defect chalcopyrite mercury indium selenide
functional: PBE
atomic volume: 30.5 Å³ per atom
expt.: volume = 28.00 Å³/atom (diffraction)